Calculated properties

1. GeSiSn (space group P3m1, no. 156), -2% equibiaxial strain in (0001): DFT (r2SCAN) (remark: without LO-TO splitting) highest zone-center phonon 460 cm⁻¹
2. GeSc3Se2 (space group Immm, no. 71), -1.5% [100] uniaxial strain: hybrid DFT (HSE06) (remark: without LO-TO splitting) highest zone-center phonon 269 cm⁻¹
3. LaRbS2 (space group R-3m, no. 166): DFT-PBEsol (remark: without LO-TO splitting) highest zone-center phonon 239 cm⁻¹
4. BeCu2SnTe4 (space group I-4, no. 82): DFT (r2SCAN) (remark: without LO-TO splitting) highest zone-center phonon 420 cm⁻¹
5. AsGa3InP3 (space group R3m, no. 160): PET-OMAD-S (machine-learned potential) (remark: without LO-TO splitting) highest zone-center phonon 360 cm⁻¹
6. Pb3SeTe4Zn2 (space group R3m, no. 160): PET-OMAD-S (machine-learned potential) (remark: without LO-TO splitting) highest zone-center phonon 195 cm⁻¹
7. SnZr3 (space group I4/mmm): PET-MAD-S 1.6 (machine-learned potential) (remark: without LO-TO splitting) highest zone-center phonon 220 cm⁻¹
8. GaAs (space group P42/mnm): DFT-PBEsol (remark: without LO-TO splitting) highest zone-center phonon 285 cm⁻¹; vs expt.: GaAs (F-43m): highest zone-centre phonon = 268.2 cm⁻¹ (far-infrared ellipsometry)
9. Mg3Nb2O8 (space group C2/m), -4.5% uniaxial strain along [001]: HISS (remark: without LO-TO splitting) highest zone-center phonon 904 cm⁻¹
10. Ba4CaS5 (space group R-3m, no. 166): hybrid DFT (HSE06) (remark: without LO-TO splitting) highest zone-center phonon 276 cm⁻¹
11. CoIO6Sr (space group P312, no. 149), constrained to the SrRhO6I lattice: hybrid DFT (HSE06) (remark: without LO-TO splitting) highest zone-center phonon 706 cm⁻¹
12. AuSSeY (space group Cmm2, no. 35): DFT (r2SCAN) (remark: without LO-TO splitting) highest zone-center phonon 296 cm⁻¹
13. AsIn3PSb (space group C222, no. 21): DFT (r2SCAN) (remark: without LO-TO splitting) highest zone-center phonon 296 cm⁻¹
14. Al3AsGaSb3 (space group Pmm2, no. 25), +0.75% equibiaxial strain in (100): DFT-PBEsol (remark: without LO-TO splitting) highest zone-center phonon 338 cm⁻¹
15. OsV (space group Pm-3m, no. 221): DFT (r2SCAN) (remark: without LO-TO splitting) highest zone-center phonon 106 cm⁻¹
16. F6SnSr (space group R-3m, no. 166): LDA+U (remark: without LO-TO splitting) highest zone-center phonon 596 cm⁻¹
17. Mg5Pd3YZn3 (space group Imm2, no. 44): DFT-PBEsol (remark: without LO-TO splitting) highest zone-center phonon 280 cm⁻¹
18. CGe2Si3 (space group I-4m2, no. 119), -3.6% strain along the [110] axis, no transverse cell relaxation: PET-OMAD-S (machine-learned potential) (remark: without LO-TO splitting) highest zone-center phonon 597 cm⁻¹
19. zinc(II) sulfide (ZnS) (space group P3m1, no. 156), +2% biaxial strain in (11-20), no Poisson relaxation: DFT (r2SCAN) (remark: without LO-TO splitting) highest zone-center phonon 326 cm⁻¹; vs expt.: unstrained ZnS (F-43m): highest zone-centre phonon = 278 cm⁻¹ (at 16 K, by Raman scattering)
20. CNVW (space group Pm, no. 6): DFT-PBEsol (remark: without LO-TO splitting) highest zone-center phonon 708 cm⁻¹
21. CdHgSe4Zn2 (space group P-42m, no. 111): DFT (r2SCAN) (remark: without LO-TO splitting) highest zone-center phonon 198 cm⁻¹
22. BiTi2 (space group I4/mmm, no. 139): DFT (LDA) (remark: without LO-TO splitting) highest zone-center phonon 285 cm⁻¹
23. CuInO3SSr2 (space group P4/nmm, no. 129), -0.8% equibiaxial strain in (001): hybrid DFT (HSE06) (remark: without LO-TO splitting) highest zone-center phonon 672 cm⁻¹
24. δ-tungsten mononitride, [1-100]–[11-20] shear strain: +3.6%: PET-OMat-S (machine-learned potential) (remark: without LO-TO splitting) highest zone-center phonon 385 cm⁻¹